Computed values

At the PBE+D3(BJ) level, LiCuBr<sub>2</sub> (space group P-4m2) (+0.75% biaxial strain in the (001) plane) shows a lowest q = 0 optical phonon frequency ν<sub>opt</sub> (minus sign if imaginary) of 74.01 cm-1, an ε<sub>∞</sub> (isotropic average) of 4.093 and a directionally averaged long-wavelength refractive index of 2.023.
At the DFT (PBEsol) level, ordered Si<sub>0.5</sub>Ge<sub>0.5</sub> (space group P3m1) (+3% biaxial strain in the (11-20) plane, other dimensions held) (remark: doubtful: the gap is so narrow that the bands may be crossed or inverted) shows a calculated bandgap energy of 0.06 eV. Measurements on Si0.5Ge0.5 (alloy, amorphous) find an optical gap of 1.45 eV (film, hydrogenated a-Si,Ge:H, about 50 at.% Ge, glow discharge, Tauc plot).
According to optB88-vdW, H2CoO2 (space group P-3m1) (-0.8% biaxial strain in the (0001) plane) (remark: doubtful: the average over energy may be far from the value at the Fermi level itself, and can even change the other way) has an electronic DOS in a window of about ±0.2 eV centered on the Fermi energy of 0.936 states/eV per atom.
At the PET-OMAD-S (machine-learned potential) level, B20 CoGe (space group P2<sub>1</sub>3) shows a cell volume per atom of 11.9 Å³/atom.
At the DFT (PBEsol) level, TaNbAsP (space group Imm2) (-1% biaxial strain in the (001) plane) shows an electronic DOS in a window of about ±0.2 eV centered on the Fermi energy of 0.166 states/eV per atom.
According to DFT (PBE), SiO<sub>2</sub> (space group I4<sub>1</sub>/amd) has an a-axis length of 3.525 angstrom, a unit-cell parameter c of 8.534 angstrom, a mass per unit volume of 3.763 g cm⁻³, a mean nearest-neighbour distance of 1.773 angstrom, a minimum first-shell distance around Si of 1.773 angstrom and a d<sub>max</sub> from Si to its first coordination shell of 1.799 angstrom. As measured, SiO2 (hexagonal) has a density of 2650 kg/m³ (298 K).
At the PET-OMat-S (machine-learned potential) level, PbGe<sub>3</sub> (space group P-4m2) shows a cell volume per atom of 28.5 Å³/atom.
At the DFT (PBEsol) level, CoZnO<sub>2</sub> (space group R-3m) shows a total magnetic moment per atom of 0.75 μB per atom.
According to DFT (PBEsol), YbSi (space group Cmcm) has a cell volume per atom of 22.3 Å³/atom.
At the PBE+D3(BJ) level, 2H-SnS<sub>2</sub> (space group P-3m1) (at 6 GPa) (remark: without LO-TO splitting) shows a highest optical phonon frequency at Γ of 343 cm-1. In the lab, SnS2 (P-3m1) at ambient pressure shows a highest zone-centre phonon of 339 cm⁻¹ (single crystal, room-temperature far-infrared reflectivity).
At the PBE0@PBE level, Mg2SnSiN4 (space group I-4) (+3% biaxial strain in the (001) plane) shows a calculated bandgap energy of 3.89 eV.
According to PET-OMAD-S (machine-learned potential), In7P4As3 (space group Cm) has an enthalpy of formation of -0.20 eV atom⁻¹.